Compound; Theory; Mean atomic volume [Å3/atom]; observed
orthorhombic NdFeO3; PBE; 12; volume 11.82 Å³/atom (293 K, diffraction)